DFT results

InSbS₃ (Pnma) by HSE06+D3 -> cell volume per atom 22 A^3/atom
PdS (P42/mmc) by DFT (r2SCAN) -> cell volume per atom 19 A^3/atom; vs observed: PdS (P42/m): volume = 17.08 Å³/atom (diffraction)
SnP₂Se₆ (R3) by optB86b-vdW -> cell volume per atom 26 A^3/atom
MgCdSeS (P3m1) by DFT (r2SCAN) -> cell volume per atom 26 A^3/atom
Mg(OH)F (Pnma) by hybrid DFT (HSE06) -> cell volume per atom 9 A^3/atom; vs observed: volume = 9.10 Å³/atom (diffraction)
Lu₂Te₃ (Fddd) by DFT (r2SCAN) -> cell volume per atom 33 A^3/atom
CaY₃Se₄ (Cmmm) by r2SCAN+rVV10 -> cell volume per atom 24 A^3/atom
GaAl₃P₄ (P4̄3m) by hybrid DFT (HSE06) -> cell volume per atom 20 A^3/atom